Calculated properties

We ran PBE+D3 on ordered Cs0.5Rb0.5Cl (R-3m, no. 166) and found that its heat of formation is -2.2 eV/atom. We ran DFT-PBEsol on PbGe3Se3Te (P4/mmm, no. 123) and found that its heat of formation is -0.2 eV/atom. We ran DFT-PBE on ordered Hg0.5Zn0.5Se (P3m1, no. 156) and found that its heat of formation is -0.4 eV/atom. When ZnSiO3 (C2/m, no. 12) is calculated with DFT-PBEsol (remark: doubtful: it includes the strain energy of another functional's geometry), the heat of formation is -2.1 eV/atom. Measurements on ZnSiO3 (phase not stated) find a formation enthalpy of -1232 kJ/mol (298 K). We ran MACE-MPA-0 (machine-learned potential) on ZnGeSi2P4 (I-4, no. 82) (remark: doubtful: it relaxed to a cell whose proportions differ from the given one's by over 8%) and found that its heat of formation is -0.1 eV/atom. When MgPtTiO4 (Imma) is calculated with rSCAN (remark: doubtful: it includes the strain energy of another functional's geometry), the heat of formation is -2.2 eV/atom. We ran SCAN on Hf3GeSn2 (P-6m2) (remark: doubtful: it includes the strain energy of another functional's geometry) and found that its heat of formation is -0.2 eV/atom. When Ge7S3Se4 (R3m, no. 160) (R3m site ordering, fraction of unlike pairs = 14%) is calculated with MACE-MPA-0 (machine-learned potential), the heat of formation is -0.2 eV/atom. When La2GaYO6 (R-3) is calculated with MACE-MPA-0 (machine-learned potential), the heat of formation is -3.2 eV/atom. We ran DFT-PBE on HgZnO2 (P3m1) and found that its heat of formation is -0.8 eV/atom. When CaCrP (I41md) is calculated with DFT-PBE, the heat of formation is -0.4 eV/atom. When CaTiPd4P4 (C2/m, no. 12) is calculated with revTPSS (remark: doubtful: it includes the strain energy of another functional's geometry), the heat of formation is -0.7 eV/atom. When TiWO5 (Amm2) is calculated with LAK (remark: doubtful: it includes the strain energy of another functional's geometry), the heat of formation is -2.7 eV/atom. We ran PET-MAD-S 1.6 (machine-learned potential) on TaPtS4 (P2/m, no. 10) (remark: doubtful: it includes the strain energy of another functional's geometry) and found that its heat of formation is -0.7 eV/atom. When ordered Hg0.4Zn0.6S0.6Se0.4 (R3m, no. 160) is calculated with DFT (LDA), the heat of formation is -0.6 eV/atom. We ran PET-MAD-S 1.6 (machine-learned potential) on Pd5PbSn (R3m) and found that its heat of formation is -0.3 eV/atom. When ordered W0.5Mo0.5Ge0.5Si1.5 (Cm, no. 8) is calculated with optB88-vdW, the heat of formation is -0.1 eV/atom. When a two-dimensional structure of ordered W0.5Mo0.5Se2 is calculated with SevenNet-0 (machine-learned potential) (remark: doubtful), the heat of formation is -0.7 eV/atom. When V3Ti2Ge3 (P6_3/mcm, no. 193) is calculated with revTPSS (remark: doubtful: it includes the strain energy of another functional's geometry), the heat of formation is -0.5 eV/atom. We ran DFT-PBE on Nd2Ni12P7 (P-6, no. 174) and found that its heat of formation is -0.8 eV/atom. When Pb3HfTi2O9 (Pm, no. 6) is calculated with DFT-PBEsol, the heat of formation is -2.4 eV/atom. When α-CsPbI3 (Pm-3m, no. 221) is calculated with PET-OMat-S (machine-learned potential), the heat of formation is -1.1 eV/atom. Measurements on CsPbI3 (Pnma) find a formation enthalpy of -538.9 kJ/mol (solution calorimetry in DMSO). We ran DFT (LDA) on Pb5HgS3Te3 (P3m1) and found that its heat of formation is -0.2 eV/atom. When Ag8S (Immm, no. 71) is calculated with rev-vdW-DF2 (remark: doubtful: it includes the strain energy of another functional's geometry), the heat of formation is 0.2 eV/atom. We ran DFT (r2SCAN) on HfSnSi2O8 (I-4m2, no. 119) (remark: doubtful: it includes the strain energy of another functional's geometry) and found that its heat of formation is -2.9 eV/atom. When KV4Ni3O12 (R-3, no. 148) is calculated with PBE+U, the heat of formation is -2.0 eV/atom. When HfTaWC3 (C2/c, no. 15) is calculated with PET-MAD-S 1.6 (machine-learned potential), the heat of formation is -0.6 eV/atom. We ran SevenNet-0 (machine-learned potential) on PbSrRu2O6 (P4mm, no. 99) and found that its heat of formation is -1.4 eV/atom. When SnZnSeTe (Pm) is calculated with DFT (r2SCAN), the heat of formation is -0.4 eV/atom. When HfWTi2O8 (Cmm2, no. 35) is calculated with SCAN (remark: doubtful: it includes the strain energy of another functional's geometry), the heat of formation is -3.1 eV/atom. We ran revTPSS on Zr2AgC (P6_3/mmc, no. 194) (remark: doubtful: it includes the strain energy of another functional's geometry) and found that its heat of formation is -0.5 eV/atom. When Mo3ReS8 (P-6m2, no. 187) is calculated with r2SCAN+D3(BJ)-ATM (remark: doubtful: it includes the strain energy of another functional's geometry), the heat of formation is -0.9 eV/atom.